Simulation summary

trigonal AsTe (P-3m1, no. 164); r2SCAN+rVV10; mean atomic volume 27 Å3/atom
monoclinic InCl3 (C2/m, no. 12); r2SCAN+rVV10; mean atomic volume 26 Å3/atom
cubic perovskite SrNbO3; r2SCAN meta-GGA; mean atomic volume 13 Å3/atom; vs experiment: SrNbO3 (Pnma): volume 13.07 Å³/atom (diffraction)
Cr2Se3 (P-31c); r2SCAN meta-GGA; mean atomic volume 20 Å3/atom; vs experiment: Cr2Se3 (R-3): volume 19.49 Å³/atom (diffraction)
cubic Ni4TiGeO8 (F-43m, no. 216); r2SCAN+U; mean atomic volume 10 Å3/atom
monoclinic Bi2Zr2O7 (P21, no. 4); r2SCAN meta-GGA; mean atomic volume 14 Å3/atom
spinel Na2WO4; r2SCAN meta-GGA; mean atomic volume 13 Å3/atom; vs experiment: volume 13.59 Å³/atom (298 K, diffraction)
γ-ZrH; r2SCAN meta-GGA; mean atomic volume 13 Å3/atom; vs experiment: volume 13.01 Å³/atom (diffraction)
orthorhombic Ta2S (Pbcm, no. 57); r2SCAN meta-GGA; mean atomic volume 18 Å3/atom; vs experiment: volume 17.35 Å³/atom (diffraction)
tetragonal SrCaGa2N2 (P4mm, no. 99); r2SCAN meta-GGA; mean atomic volume 17 Å3/atom
triclinic NiRh2F12 (P-1, no. 2); r2SCAN+U+rVV10; mean atomic volume 12 Å3/atom
monoclinic LiInP2O7 (P21, no. 4); r2SCAN meta-GGA; mean atomic volume 13 Å3/atom
orthorhombic Sr3MgGeN4 (Pnna, no. 52); r2SCAN meta-GGA; mean atomic volume 16 Å3/atom; vs experiment: volume 16.37 Å³/atom (diffraction)
orthorhombic Sr2OI2 (Ibam, no. 72); r2SCAN+rVV10; mean atomic volume 31 Å3/atom; vs experiment: volume 31.09 Å³/atom (173 K, diffraction)
FeAlF6 (R-3); r2SCAN+U; mean atomic volume 12 Å3/atom
monoclinic AgPdF4 (C2/m, no. 12); r2SCAN meta-GGA; mean atomic volume 15 Å3/atom
monoclinic MgWO4 (P2/c, no. 13); r2SCAN meta-GGA; mean atomic volume 12 Å3/atom; vs experiment: volume 11.00 Å³/atom (diffraction)
monoclinic SiP2O7; r2SCAN meta-GGA; mean atomic volume 11 Å3/atom; vs experiment: volume 11.01 Å³/atom (diffraction)
Y2GeO5 (Pnma); r2SCAN meta-GGA; mean atomic volume 13 Å3/atom; vs experiment: Y2GeO5 (C2/c): volume 14.09 Å³/atom (300 K, diffraction)
thiospinel CuTi2S4; r2SCAN meta-GGA; mean atomic volume 18 Å3/atom; vs experiment: volume 17.89 Å³/atom (293 K, diffraction)
trigonal LiBF4 (P3121, no. 152); r2SCAN meta-GGA; mean atomic volume 12 Å3/atom; vs experiment: volume 12.67 Å³/atom (200 K, diffraction)
trigonal SnB2O3F2 (P31m, no. 157); r2SCAN meta-GGA; mean atomic volume 11 Å3/atom
cubic perovskite BaVO3; r2SCAN+U; mean atomic volume 12 Å3/atom
monoclinic Gd11Y5O24 (C2, no. 5); r2SCAN meta-GGA; mean atomic volume 15 Å3/atom
spinel Dy2CdS4; r2SCAN+rVV10; mean atomic volume 25 Å3/atom
In2Cr3F8 (P-1); r2SCAN+U+rVV10; mean atomic volume 17 Å3/atom
UVO5 (Pbcm); r2SCAN+U; mean atomic volume 13 Å3/atom; vs experiment: volume 13.12 Å³/atom (diffraction)
tetragonal AgMgPO4 (I-4, no. 82); r2SCAN meta-GGA; mean atomic volume 14 Å3/atom
monoclinic AsOF (Cc, no. 9); r2SCAN+rVV10; mean atomic volume 16 Å3/atom
hexagonal WMo2S6 (P-6m2, no. 187); r2SCAN+rVV10; mean atomic volume 19 Å3/atom
tetragonal KGdTe4 (P4/nbm, no. 125); r2SCAN+rVV10; mean atomic volume 34 Å3/atom; vs experiment: volume 33.85 Å³/atom (diffraction)
Ba3Fe2O6 (I4/mmm); r2SCAN+U; mean atomic volume 16 Å3/atom